According to DFT-PBE, β-quartz-type BeF₂ (remark: doubtful: it includes the strain energy of another functional's geometry) has a relative energy vs. the P3121 polymorph of 0.42 meV atom⁻¹.
Experiment gives GeS (Pnma) a volume of 20.48 Å³/atom (diffraction). At the rev-vdW-DF2 level, α-GeS shows a cell volume per atom of 20.8 Å³ per atom.
According to DFT (LDA), rhombohedral Cr₂S₃ [R-3] (+2.4% uniaxial strain along [0001]) has a cell volume per atom of 15.0 Å³ per atom.
At the PET-MAD-S 1.6 (machine-learned potential) level, orthorhombic NiGe [Pnma] (-0.8% uniaxial strain along [100]) shows an elastic strain energy of 0.216 meV atom⁻¹ and a σ (uniaxial, tension positive) of -0.649 GPa.
According to HSEsol, trigonal VSn₂S₅Se [P3m1] (remark: doubtful: the cells may be in different spin or electronic states, so their differences needn't come from the stated change) has a net spin moment of 0.12 μ_B/atom.
According to HSE06@PBE, hexagonal Cs₂Zn₃N₂Se [P6/mmm] (at 3 GPa) has a calculated smallest direct gap of 1.287 eV.
At the MACE-MPA-0 (machine-learned potential) level, C1b MnPtSn (at 12 GPa) shows a frequency of the lowest Γ-point optical mode (negative values denote imaginary frequencies) of 178.4 cm-1.
According to DFT-PBEsol, a two-dimensional crystal of Pt₂Se₃S has an a of 7.305 angstrom, a ⟨dNN⟩ of 2.444 angstrom and a thickness t measured between outermost atomic centres of 2.672 angstrom.
According to DFT (r2SCAN), monoclinic Ta₃CN₂ [C2/m] (+0.5% uniaxial strain along [100]) has a longest Ta–X distance (X = first-shell neighbor) of 2.385 angstrom and an avg. transverse strain εT of -0.140 %.
In the lab, ZnS (F-43m) shows a volume of 20.51 Å³/atom (diffraction). At the DFT-PBEsol level, cubic ZnS shows a cell volume per atom of 19.2 Å³ per atom.
According to DFT (r2SCAN), hexagonal Sc₂InGaO₆ [P-6m2] (remark: doubtful) has a reciprocal of the direction-averaged inverse hole effective mass of 1.276 m_e.
At the SevenNet-0+D3(BJ) (machine-learned potential) level, MgS [F-43m] (+1.5% uniaxial strain along [111], other dimensions held) shows an elastic strain energy of 1.547 meV atom⁻¹ and a σ (uniaxial, tension positive) of 1.488 GPa.
According to CHGNet 0.3.0 (machine-learned potential), delta-WN (+1% biaxial strain in the (0001) plane) (remark: without LO-TO splitting) has a highest Γ-point phonon frequency of 304 cm-1.
At the DFT-PBEsol level, orthorhombic SnGeO₄ [Cmmm] (remark: without LO-TO splitting) shows a highest Γ-point phonon frequency of 774 cm-1.
According to DFT-PBEsol, cubic ZnSO₄ [F-43m] (at 6 GPa) has a CBM effective mass of 0.53 m_e.
According to DFT-PBE, a two-dimensional crystal of SnPtS₂Se₂ (+2.4% biaxial strain in its plane) (remark: doubtful: the result may have an error that comes from the set-up or the analysis) has a CBM effective mass of 0.53 m_e.
At the LDA (VWN) level, tetragonal Mg₂SnPI₃ [P4/mmm] shows a DOS near EF (about ±0.2 eV) of 0.144 states/eV per atom.
At the HSE06@PBE level, tetragonal BaAl₂ZrO₆ [P4/mmm] (at 10 GPa) shows a calculated VBM–CBM gap of 3.64 eV.
According to SCAN, In3GaS6 [R3] has a calculated smallest direct gap of 0.806 eV.
Measurements on Si0.5Ge0.5 (diamond-type random alloy, Fd-3m) find a highest zone-centre phonon of 490 cm⁻¹ (film, 300 K, Raman scattering). According to DFT-PBE, SiGe [P21/m] (+2.4% biaxial strain in the (001) plane, other dimensions held) (remark: without LO-TO splitting) has a highest Γ-point phonon frequency of 454 cm-1.
At the LDA+U level, tetragonal Sb₂Ba₂CuO₆ [I4/mmm] shows a DOS near EF (about ±0.4 eV) of 0.142 states/eV per atom.
At the DFT (LDA) level, orthorhombic BaSrRu₂O₆ [Imm2] (+1% biaxial strain in the (001) plane) shows a longest Ru–X distance (X = first-shell neighbor) of 1.986 angstrom and an εzz (z normal to the (001) plane) of -0.891 %.
According to DFT (LDA), a sheet of VCl3 has a DOS near EF (about ±0.2 eV) of 0.992 states/eV per atom, a spin polarization near EF of 100 % and a largest local magnetic moment (spin contribution) of 1.718 μB.
At the DFT (r2SCAN) level, rhombohedral CoIr₃Sn₄ [R3] (on the lattice of CoNi3Sn4) shows a total DOS at the Fermi energy of 0.160 states/eV per atom.
According to DFT (r2SCAN), orthorhombic WMoN₂ [Pmm2] (+4.5% biaxial strain in the (010) plane, other dimensions held) (remark: doubtful: it includes the strain energy of another functional's geometry) has an elastic strain energy of 123.8 meV atom⁻¹.
According to PET-MAD-S 1.6 (machine-learned potential), ZrTiSiGe [Pmm2] has a frequency of the lowest Γ-point optical mode (negative values denote imaginary frequencies) of 64.64 cm-1.
According to DFT-PBEsol, Cd2SSe [P4/mmm] (-1% biaxial strain in the (001) plane) has an elastic strain energy of 2.348 meV atom⁻¹ and an avg. in-plane stress (+ = tension) of -1.597 GPa.
According to SevenNet-l3i5 (machine-learned potential), HfCr3N4 [Pm-3m] (remark: not the ground state) has a cell volume per atom of 9.8 Å³ per atom.
According to revTPSS, La2Si3O9 [P63/m] (remark: doubtful: it includes the strain energy of another functional's geometry) has a heat of formation of -3.11 eV/atom.
At the DFT (LDA) level, cubic Sr₂HfGeO₆ [Fm-3m] (remark: without LO-TO splitting) shows a highest Γ-point phonon frequency of 877 cm-1.
At the DFT (r2SCAN) level, AlBAs2 [I212121] (-2% uniaxial strain along [001]) shows a reciprocal of the direction-averaged inverse hole effective mass of 0.251 m_e, an elastic strain energy of 2.609 meV atom⁻¹ and a σ (uniaxial, tension positive) of -2.262 GPa.
At the DFT-PBE level, triclinic HfZr₃Se₈ [P1] shows a cell volume per atom of 24.0 Å³ per atom.